Computed values

AgNO2 (silver(I) nitrite) (Imm2), -1.2% [100] uniaxial strain
functional: rVV10
atomic volume: 13.6 Å³ per atom
measured: unstrained AgNO2 (Imm2): volume = 14.10 Å³/atom (diffraction)

Cd2PCl (P3m1)
functional: PET-OMat-S (machine-learned potential)
atomic volume: 29.5 Å³ per atom